| Formula | Space group | Case | measured | Functional | Remark | Highest-frequency Γ mode without LO–TO splitting [cm^-1] |
|---|---|---|---|---|---|---|
| ZrW2Mo | P2/m, #10 | - | - | RPBE | without LO-TO splitting | 253 |
| ordered Si0.5Ge0.5 | P3m1, #156 | - | Si0.5Ge0.5 (diamond-type random alloy, Fd-3m): highest zone-centre phonon = 490 cm⁻¹ (film, 300 K, Raman scattering) | GFN1-xTB (tight binding) | without LO-TO splitting | 386 |
| tetragonal rutile tin dioxide | - | - | highest zone-centre phonon = 776 cm⁻¹ (rutile, B2g Raman) | MACE-MPA-0 (machine-learned potential) | without LO-TO splitting | 706 |
| AgP2BiTe6 | - | two-dimensional structure | - | PET-OMAD-S (machine-learned potential) | without LO-TO splitting | 376 |
| Zn5S2Se2Te | I-4m2 | +3% uniaxial strain along [001], other dimensions held | - | PBEsol | without LO-TO splitting | 294 |
| TiRuO3 | R3c, #161 | - | - | MACE-MPA-0 (machine-learned potential) | without LO-TO splitting | 537 |
| TiPdSn | F-43m, #216 | keeping the HfPdSn lattice | - | PBEsol | without LO-TO splitting | 189 |
| Li2GeO3 | Cmc21 | +1% biaxial strain in the (010) plane | - | r2SCAN | without LO-TO splitting | 804 |